hexagonal YZn3Sb3 (P63/mmc)
functional: PBEsol
average DOS within approximately ±0.4 eV of the Fermi level: 0.174 states/eV per atom

cubic TaWMoRu (F-43m)
functional: PBEsol
remark: without LO-TO splitting
highest-frequency Γ mode without LO–TO splitting: 236 cm⁻¹

chalcopyrite MgSiN2 (I-42d), +1.5% uniaxial strain along [110]
functional: GAM
cell volume per atom: 10.7 A^3/atom

cubic ZrAuAl (F-43m), biaxially strained by -1% in the (001) plane
functional: HSE12
computed band gap: 0.92 eV

rock-salt SrO (Fm-3m), -1.2% biaxial strain in the (110) plane
functional: r2SCAN
crystal density: 5.064 g/cm3
average nearest-neighbor distance: 2.554 Å
minimum first-shell distance around O: 2.554 Å
longest center-to-vertex distance in the O coordination polyhedron: 2.580 Å
strain component in the direction normal to (110): 0.786 %
lab value: unstrained SrO (cubic, Fm-3m): density = 4.99 g/cm³ (single crystal, 300 K)

trigonal SrLaCu2Sb2 (P-3m1)
functional: vdW-DF-cx
average DOS within approximately ±0.2 eV of the Fermi level: 0.353 states/eV per atom

orthorhombic TaMoPt2 (Cmmm)
functional: optB88-vdW
average DOS within approximately ±0.2 eV of the Fermi level: 0.722 states/eV per atom
mean carrier speed at the Fermi energy: 3.883 10⁵ m/s

cubic Pd7Ag (Fm-3m)
functional: r2SCAN
lowest Γ-point phonon frequency excluding acoustic modes (imaginary reported as negative): 93.10 cm⁻¹

orthorhombic Sb2Se3, +2% axial strain in the [001] direction
functional: MACE-MPA-0+D3(BJ) (machine-learned potential)
remark: without LO-TO splitting
highest-frequency Γ mode without LO–TO splitting: 204 cm⁻¹
lab value: Sb2Se3 (Pnma): highest zone-centre phonon = 213 cm⁻¹ (at 300 K, by Raman spectroscopy, on a single crystal)

orthorhombic WMoO4 (Imm2)
functional: PBEsol
crystal density: 5.644 g/cm3
average nearest-neighbor distance: 1.887 Å
lattice parameter a: 4.062 Å
b-axis lattice constant: 6.014 Å
lattice parameter c: 8.282 Å
average nearest-neighbor distance at the 5-coordinate Mo site: 1.967 Å

ZrIr2Fe (P4/mmm)
functional: vdW-DF-cx
average DOS within approximately ±0.4 eV of the Fermi level: 1.031 states/eV per atom
spin polarisation of the electronic states near the Fermi level: -31.10 %
largest single-site spin moment (m_max): 1.860 Bohr magnetons

hexagonal TiN (P-62m)
functional: HISS
remark: without LO-TO splitting
highest-frequency Γ mode without LO–TO splitting: 792 cm⁻¹